URhIn5 (P4/mmm): theory against experiment

Band gap. Measurements give 0 eV (metallic, no gap). Calculations give 0.00 eV with r2SCAN.

Debye temperature. In the lab it is 187 K (tetragonal HoCoGa5-type, single crystal, calorimetric, low-temperature specific heat) and 165 K (tetragonal HoCoGa5-type, single crystal, calorimetric, specific heat). Calculations give 258 K with r2SCAN.